DFT results

DFT-PBEsol gives BaGa₂O₄ (Pnma, no. 62) an energy of formation of -2.1 eV per atom.

DFT-HSE06 predicts that La2Ni4GeSb3 (P-4m2) (remark: doubtful: it includes the strain energy of another functional's geometry) has an energy of formation of -0.8 eV per atom.

r²SCAN+D3(BJ) gives Se (P4₂/mnm, no. 136) (external pressure of 4 GPa) a density of 5.828 g/cm³, a mean distance to the nearest neighbour of 2.260 Å and a mean distance from the Se site to its first shell of neighbours of 2.260 Å. In the lab, Se (P3121) at ambient pressure shows a density of 4.82 g/cm³ (298 K).

DFT-HSE06 predicts that Na₃Ba₃As₂Bi (P6̄2m, no. 189) (external pressure of 3 GPa) has a lattice constant a of 8.009 Å, a lattice constant c of 4.793 Å, a density of 5.238 g/cm³, a mean distance to the nearest neighbour of 3.168 Å, a shortest distance from Bi to its first shell of neighbours of 3.128 Å and a longest distance from Bi to its first shell of neighbours of 3.474 Å.

MACE-MPA-0 (machine-learned potential) gives SrAu2GaAl (I-4m2) an elastic constant C44 of 29.26 GPa, a Poisson's ratio (Hill average) of 0.347, a longitudinal speed of sound in a polycrystal of 3.190 km/s, a transverse speed of sound in a polycrystal of 1.546 km/s and an elastic Debye temperature of 184.1 K.

DFT-HSE06 predicts that Pt₂CuAl₄ (C2/m, no. 12) has a density of states within about 0.2 eV of the Fermi level of 0.238 states/eV per atom.

DFT-PBEsol gives Eu₂PBr (R3̄m, no. 166) (under uniaxial strain of +2% in the [112̄0] direction) (remark: doubtful: the average over energy may be far from the value at the Fermi level itself, and can even change the other way) a density of states within about 0.2 eV of the Fermi level of 2.629 states/eV per atom.

DFT-PBEsol predicts that A-type Tb₂O₃ (+2% (0001) biaxial strain) (remark: doubtful: the cells may be in different spin or electronic states, so their differences needn't come from the stated change) has a volume of 14 Å³ per atom. Measurements on unstrained Tb2O3 (C2/m) find a volume of 14.19 Å³/atom (diffraction).

DFT (LDA) predicts that Ba₃Bi₂N₇ (I4/mmm, no. 139) (in the Ba₃Bi₂O₇ lattice) has a theoretical band gap of 0.0 eV.

PBE0 gives GdBi₂O₄Cl (P4/mmm, no. 123) a net moment of 0.9 μB per atom.

DFT-PBEsol predicts that Ba₄MnCuSi₆ (Fmm2, no. 42) (remark: not the ground state) has a lattice constant a of 8.330 Å, a lattice constant b of 9.849 Å, a lattice constant c of 14.44 Å, a density of 4.688 g/cm³ and a mean distance to the nearest neighbour of 2.734 Å.

DFT-r2SCAN gives Ba₄NiTaO₈ (Cmmm, no. 65) a density of 7.031 g/cm³, a mean distance to the nearest neighbour of 2.189 Å, a lattice constant a of 5.739 Å, a lattice constant b of 13.20 Å, a lattice constant c of 5.720 Å and a mean distance from the Ta site to its 6 nearest neighbours of 1.998 Å.

DSH predicts that COTe (R3m, no. 160) has a theoretical band gap of 5.6 eV.

PBEsol+DMFT gives V₂Mn₃Al (P4/mmm, no. 123) a largest lasting moment of a d shell in the paramagnet of 1.170 μB, a largest instantaneous moment of a d shell of 2.325 μB and a mass enhancement of the quasiparticles of 2.166.

SCAN gives Ba₂CuO₃ (Immm, no. 71) a volume of 17 Å³ per atom.

MVS predicts that Mn₂GeCl₆ (C2/m, no. 12) (remark: doubtful) has a mean electron mass of 1.81 electron masses.